DFT results

formula  space group  case  method  remark  result  observed
rutile TiO2 with 1 Al for Ti and 1 F for O in 8 formula units  -  lowest arrangement found, (110) film clamped to the lattice of RuO2, space group Cm, the ideal rutile cell's axes a ≤ b  PBEsol  not checked against measurements  lattice constant a 4.488 Å; lattice constant b 4.488 Å; lattice constant c 3.094 Å; volume per formula unit 31.14 Å³; largest deviation of a cell angle from 90° 1.5 degrees  -
perovskite (CaTiO3)_8 containing 1 Ti-site Al and 1 O-site F  -  lowest-energy configuration found, zero stress, space group P1, pseudocubic axes with a ≤ b ≤ c  LDA  not checked against measurements  lattice constant a 3.741 Å; lattice constant b 3.757 Å; lattice constant c 3.777 Å; volume per formula unit 53.07 Å³; mean bond angle at the anions that join octahedra 153.4 degrees; largest deviation of a cell angle from 90° 1.2 degrees  -
cubic zinc-blende ZnO with 25% of the cations substituted by Li and 25% by Sc  -  zero pressure, one Zn24Li12Sc12O48 SQS  r2SCAN  not checked against measurements  lattice constant a 4.587 Å  -
wurtzite Al0.75Sc0.25N alloyed with Y at 12.5% of the cation sites  -  zero pressure, one Al30Sc12Y6N48 SQS  r2SCAN  not checked against measurements  lattice constant a 3.324 Å; lattice constant c 5.046 Å  -
polar orthorhombic (Pca21) Hf0.5Zr0.5O2 with Gd on 12.5% of the cation sites and compensating vacancies on 3.12% of the O sites  -  (111) film at -2% biaxial strain, one quasi-random Hf14Zr14Gd4O62 cell  PBEsol  not checked against measurements  lattice constant a 5.211 Å; lattice constant b 5.055 Å; lattice constant c 5.116 Å  -
Pca2₁ ZrO2 with 6.25% In on cation sites, compensated by vacancies on 1.56% of O sites  -  (001) film, +2% biaxial strain, one Zr30In2O63 SQS  r²SCAN+rVV10  not checked against measurements  lattice constant a 5.375 Å; lattice constant b 5.170 Å; lattice constant c 5.041 Å  -
polar orthorhombic (Pca21) HfO2 with Co on 6.25% of the cation sites and compensating vacancies on 3.12% of the O sites  -  stress-free, one quasi-random Hf30Co2O62 cell  LDA  not checked against measurements  lattice constant a 5.164 Å; lattice constant b 4.969 Å; lattice constant c 5.016 Å  -
Y,Sc-codoped polar orthorhombic (Pca2_1) Hf0.5Zr0.5O2 with Y on 3.12% and Sc on 3.12% of the cation sites and compensating vacancies on 1.56% of the O sites  -  zero pressure, one Hf15Zr15YScO63 SQS  LDA  not checked against measurements  lattice constant a 5.197 Å; lattice constant b 5.007 Å; lattice constant c 5.035 Å  -
rutile TiO2/SiO2 (110) superlattice  -  2 and 2 cation planes in turn, stress-free, space group Pma2, the ideal rutile cell's axes a ≤ b  PBEsol  not checked against measurements  lattice constant a 4.425 Å; lattice constant b 4.425 Å; lattice constant c 2.806 Å; volume per formula unit 27.47 Å³; largest deviation of a cell angle from 90° 0.3 degrees  -
wurtzite GaN with 50% Sc on the cation sublattice, the Sc atoms occupying only every other basal plane  -  relaxed lattice, Ga24Sc24N48 simulation cell  HSE06  -  lattice constant a 3.364 Å; lattice constant c 5.244 Å  -
rutile TiO2 with 2 Ti replaced by La and 2 O by F in a supercell of 8 formula units  -  most stable of the configurations tested, unstressed P1 structure, axes as in ideal rutile with a ≤ b  PBEsol  not checked against measurements; the rutile cell is partly reconstructed  lattice constant a 5.199 Å; lattice constant b 5.220 Å; lattice constant c 2.970 Å; volume per formula unit 39.04 Å³; largest deviation of a cell angle from 90° 14.1 degrees  -
zinc blende GaN with In on 4.17% of the cation sites  -  stress-free, one quasi-random Ga46In2N48 cell  r2SCAN  not checked against measurements  lattice constant a 4.519 Å  -
Li+Ga co-substituted rocksalt ZnO (cation-site fractions: 8.33% Li, 8.33% Ga)  -  zero pressure, one Zn40Li4Ga4O48 SQS  r2SCAN  not checked against measurements  lattice constant a 4.248 Å  -
BiPtSe  #198  -  r2SCAN  -  lattice constant a 6.505 Å  a = 6.42 Å
Ca2HfO4 (Ruddlesden-Popper)  -  stress-free, space group Pbca, the ideal Ruddlesden-Popper cell's axes a ≤ b  PBEsol  -  lattice constant a 4.019 Å; lattice constant b 4.019 Å; lattice constant c 11.767 Å; volume per formula unit 95.00 Å³  -
(Ga, La)-codoped w-AlN with Ga on 12.5% and La on 12.5% of cation sites  -  zero pressure, one Al36Ga6La6N48 SQS  HSE06  not checked against measurements  lattice constant a 3.220 Å; lattice constant c 5.157 Å  -
wurtzite AlN alloyed with B at 16.7% of the cation sites  -  (0001) film, +1% biaxial strain, one Al40B8N48 SQS  r²SCAN+rVV10  not checked against measurements  lattice constant a 3.048 Å; lattice constant c 4.814 Å  -
layered hexagonal (held flat) AlN with Ga on 66.7% of the cation sites  -  stress-free, one quasi-random Ga32Al16N48 cell  r²SCAN+rVV10  -  lattice constant a 3.297 Å; lattice constant c 4.515 Å  -
ZnO  #186  wurtzite  PBEsol  -  lattice constant a 3.231 Å; lattice constant c 5.217 Å  -
(Zn, Si)-codoped w-GaN with Zn on 16.7% and Si on 16.7% of cation sites  -  (0001) film, -2% biaxial strain, one Ga32Zn8Si8N48 SQS  PBEsol  not checked against measurements  lattice constant a 3.090 Å; lattice constant c 5.191 Å  -
YRh2Si2  I4/mmm  -  RPBE  -  lattice constant a 4.0844 Å; lattice constant c 10.0589 Å  a = 4.018, c = 9.897 Å (powder, X-ray diffraction)
Zn0.67Mg0.33O:Se (wurtzite, 8.33% of anion sites substituted)  -  zero pressure, one Zn32Mg16O44Se4 SQS  LDA  not checked against measurements  lattice constant a 3.261 Å; lattice constant c 5.220 Å  -
rs-Ga0.75Sc0.25N with 2.08 cation% Lu  -  zero pressure, one Ga35Sc12LuN48 SQS  LDA  not checked against measurements  lattice constant a 4.266 Å  -
Li2CdSn  Fm-3m  -  PBEsol  the lattice has imaginary phonons at 295 K in one or more functionals  lattice constant a 6.611 Å  -
layered hexagonal AlN alloyed with La (16.7% of the cation sublattice), flat layers imposed  -  +3% biaxial strain relative to the wurtzite phase's (0001) plane, one Al40La8N48 SQS cell  r²SCAN+rVV10  not checked against measurements  lattice constant a 3.343 Å; lattice constant c 4.771 Å  -
(Zn, Ti)-codoped w-AlN with Zn on 8.33% and Ti on 8.33% of cation sites  -  (0001) film, +2% biaxial strain, one Al40Zn4Ti4N48 SQS  r2SCAN  not checked against measurements  lattice constant a 3.204 Å; lattice constant c 4.924 Å  -
layered hexagonal GaN alloyed with La (16.7% of the cation sublattice), flat layers imposed  -  +2% biaxial strain relative to the wurtzite phase's (0001) plane, one Ga40La8N48 SQS cell  r2SCAN  not checked against measurements  lattice constant a 3.388 Å; lattice constant c 5.257 Å  -
rock-salt MgO with 2 Ca for Mg in 16 formula units  -  one quasi-random cell, stress-free, space group Fmmm, pseudocubic axes a ≤ b ≤ c  LDA  not checked against measurements  lattice constant a 4.244 Å; lattice constant b 4.244 Å; lattice constant c 4.244 Å; volume per formula unit 19.11 Å³; largest deviation of a cell angle from 90° 0.1 degrees  -
Pca2₁ HfO2 with 12.5% Tb on cation sites, compensated by vacancies on 3.12% of O sites  -  zero pressure, one Hf28Tb4O62 SQS  r2SCAN  not checked against measurements  lattice constant a 5.270 Å; lattice constant b 5.074 Å; lattice constant c 5.130 Å  -
rocksalt Al0.75Sc0.25N co-doped with 2.08% Zn on the cation sublattice and 2.08% O on the anion sublattice  -  zero pressure, one Al35Sc12ZnN47O SQS  r2SCAN  not checked against measurements  lattice constant a 4.181 Å  -
HfO2 in the polar orthorhombic (Pca2₁) phase with anion-site N (3.12%) and compensating vacancies on 1.56% of the O sites  -  relaxed lattice, Hf32O61N2 simulation cell  r2SCAN  not checked against measurements  lattice constant a 5.242 Å; lattice constant b 5.032 Å; lattice constant c 5.077 Å  -
rutile TiO2/SiO2 (101) superlattice  -  layer thicknesses of 2 and 1 cation planes, stress-free P21/c structure, axes labeled as in ideal rutile  PBEsol  not checked against measurements  lattice constant a 4.427 Å; lattice constant b 4.446 Å; lattice constant c 2.885 Å; volume per formula unit 28.39 Å³; largest deviation of a cell angle from 90° 0.5 degrees  -